Computed values

Calculations on TaTi<sub>4</sub>C<sub>5</sub> [R-3m, no. 166] with PET-MAD-S 1.6 (machine-learned potential) yield a shear modulus (Hill average) of 174.2 GPa, a Young's modulus (Hill average) of 421.4 GPa, an elastic constant C11 of 467.2 GPa, an elastic constant C12 of 121.9 GPa, an elastic constant C13 of 138.0 GPa and an elastic constant C33 of 444.2 GPa.
With PET-OMat-S (machine-learned potential), we obtain for TaNbW<sub>2</sub>Si<sub>8</sub> [Cmm2, no. 35] a shear modulus (Hill average) of 138.4 GPa and a Young's modulus (Hill average) of 334.2 GPa.
Experiment gives GaN (F-43m) a C11 of 285 GPa (4.7 K, picosecond acoustics). Experiment gives GaN (F-43m) a Young's modulus of 293 GPa (film, Berkovich nanoindentation), a C12 of 149 GPa (film, 515 nm, 295 K, surface Brillouin scattering) and a C44 of 157.7 GPa (film, 515 nm, 295 K, surface Brillouin scattering). Experiment gives GaN (P63mc) a Poisson's ratio of 0.18 (single crystal, 298 K). Experiment gives GaN (wurtzite, P63mc) a shear modulus of 121 GPa (single crystal, indentation). With optB88-vdW, we obtain for cubic GaN a shear modulus (Hill average) of 96.46 GPa, a Young's modulus (Hill average) of 241.3 GPa, an elastic constant C11 of 236.6 GPa, an elastic constant C12 of 123.9 GPa, an elastic constant C44 of 138.3 GPa and a Poisson's ratio (Hill average) of 0.251.
Experiment gives MgO (Fm-3m) a shear modulus of 132 GPa (periclase, 298 K, polycrystalline average), a Young's modulus of 310 GPa (ceramic, typical value), a C11 of 289.2 GPa (rock-salt, single crystal, 293 K), a C12 of 93 GPa (cubic), a C44 of 148 GPa (single crystal, 293 K, ultrasonic) and a Poisson's ratio of 0.18 (298 K). With revPBE+D3(BJ), we obtain for MgO [Fm-3m, no. 225] a shear modulus (Hill average) of 136.2 GPa, a Young's modulus (Hill average) of 316.1 GPa, an elastic constant C11 of 308.0 GPa, an elastic constant C12 of 79.11 GPa, an elastic constant C44 of 152.9 GPa and a Poisson's ratio (Hill average) of 0.161.